compound, space group, case, measured, theory, result
GaAlTe3, C2/m, -, -, r²SCAN+rVV10, density 4.61 g/cm³; cohesive energy 3.23 eV/atom
rhombohedral LiVI3, R3c, -, -, DFT (PBE), volume 29.9 Å³/atom
orthorhombic cesium chloride, Cmmm, -, CsCl (Pm-3m): formation enthalpy -443.04 kJ/mol (298 K), DFT (PBE), formation energy -1.95 eV/atom
trigonal HfSiPS2, P-3m1, -, -, r²SCAN+rVV10, magnetic moment 0.00 μB/atom
rhombohedral TlAgO2, R-3m, -, -, DFT (r2SCAN), formation energy -0.55 eV/atom
hexagonal ScCo3B2, P6/mmm, no spin, -, DFT (r2SCAN), formation energy -0.45 eV/atom
hexagonal CaFe2Ni3, P6/mmm, -, -, DFT (r2SCAN), largest atomic moment 3.00 μB; magnetisation 1.03 T; size of the spin polarisation at Fermi level 35 %; lead of parallel spins over the best other order 71 meV per magnetic atom
Bi5Mn3Fe3O18, P1, -, -, r²SCAN+U, lead of parallel spins with both orders on one structure -2.4 meV per magnetic atom; change of the lead of parallel spins for each 1% more volume 0.49 meV per magnetic atom; excess volume of parallel spins over the opposed order 0.10 %; size of the moments with parallel spins over that in the opposed order 1.01; size of the change in the lead of parallel spins for 1% more volume 0.49 meV per magnetic atom; size of the change of volume that would bring the two orders level 1.5 %
Cs3Sr2Cl7, I4/mmm, -, -, r²SCAN0, magnetic moment 0.00 μB/atom
monoclinic LuHfO3F, Pc, -, -, hybrid DFT (HSE06), calculated least direct gap 6.19 eV; density 9.68 g/cm³
rhombohedral Rb3K3Ag2O2, R-3m, -, -, r²SCAN+rVV10, density 3.30 g/cm³; energy above competing phases 110 meV/atom; cohesive energy 2.33 eV/atom
SrCuSF, P4/nmm, -, band gap 3.1 eV, hybrid DFT (HSE06), calculated least direct gap 2.96 eV